How well do first-principles methods describe tetragonal K2SnCl6 (P4/mnc)?

Volume: calculated: PBEsol 27.24 Å³/atom; PET-OMat-S (machine-learned potential) 30.33 Å³/atom; PET-OMAD-S (machine-learned potential) 27.54 Å³/atom; PBE 30.15 Å³/atom; MACE-MPA-0+D3(BJ) (machine-learned potential) 27.37 Å³/atom; PET-MAD-S 1.6 (machine-learned potential) 28.01 Å³/atom; r2SCAN+rVV10 26.84 Å³/atom; MACE-MPA-0 (machine-learned potential) 30.36 Å³/atom; r2SCAN 27.87 Å³/atom | lab: 27.61 Å³/atom (diffraction)
Lattice constant a: calculated: r2SCAN 6.972 Å; PBEsol 6.914 Å; PBE 7.182 Å | lab: 7.058 Å (diffraction)
Lattice constant c: calculated: r2SCAN 10.32 Å; PBEsol 10.26 Å; PBE 10.52 Å | lab: 9.978 Å (diffraction)